compound & space group & theory & volume [Å³/atom] & measured \\
\hline
Al$_8$Pd$_4$FeMn & P2/m, no. 10 & PBEsol & 14.6 & - \\
Pb$_2$CdSn$_2$SeTe$_4$ & Amm2, no. 38 & r2SCAN & 31.8 & - \\
Mg3BN3 & P63/m & PBEsol & 10.1 & Mg3BN3 (P63/mmc): volume = 12.46 Å³/atom (diffraction) \\
Y$_4$AsTe$_3$ & I4/mmm, no. 139 & PET-OMat-S (machine-learned potential) & 28.4 & - \\
Al$_5$IrCo$_4$ & C2/m, no. 12 & SevenNet-l3i5 (machine-learned potential) & 12.1 & - \\
Ni$_3$Co$_4$Fe & R3m, no. 160 & PBEsol & 10.5 & - \\
Co & Fm-3m, no. 225 & r2SCAN & 10.8 & volume = 11.17 Å³/atom (diffraction) \\
SrBaLi$_4$O$_4$ & C2/m, no. 12 & rigid-ion Morse (force field) & 12.4 & - \\
TiTaO4 & P2/c & PBEsol & 11.0 & - \\
TaAg5Pt3 & Imm2 & PBEsol & 16.1 & - \\
ordered Hg$_{0.4}$Zn$_{0.6}$Te & R3m, no. 160 & HSE06 & 31.5 & - \\
FeV$_3$Hf$_2$ & P6$_3$/mmc, no. 194 & PET-OMat-S (machine-learned potential) & 15.7 & - \\